Simulation summary

According to PBE, rhombohedral ZnNi (#166) (starting from the C2/m structure) has an electronic DOS in a window of about ±0.2 eV centered on the Fermi energy of 0.767 states/eV per atom, a mean Fermi velocity ⟨v_F⟩ of 4.136 10⁵ m/s and an energy per atom referenced to the CsCl-type structure of 98.65 meV atom⁻¹.
According to PBE, rutile germanium dioxide (#136) (+1% axial strain in the [100] direction) has a theoretical E_g (direct) of 1.613 eV. Experiment gives unstrained GeO2 (rutile, P42/mnm) a band gap of 4.68 eV (10 K, optical absorption).
At the MACE-MPA-0 (machine-learned potential) level, Pb4Te3Se (Pm-3m) (on the lattice of Ba4Te3Se) (remark: without LO-TO splitting) shows a highest phonon wavenumber at q = 0 (without LO–TO splitting) of 54 1/cm.
At the r²SCAN level, cubic perovskite NbSrO3 (-1.5% axial strain in the [110] direction) shows an electronic DOS in a window of about ±0.2 eV centered on the Fermi energy of 0.246 states/eV per atom.